Within PBE+D3, cubic elemental lithium (No. 229) is found to have a unit-cell edge length a of 3.322 Å. In experiments on it, a = 3.51 Å (bcc, 298 K). defect chalcopyrite mercury gallium sulfide was studied in GGA-PBE, where its volume per atom equals 24 Å³ per atom. When it is measured, the volume is 22.21 Å³/atom (diffraction).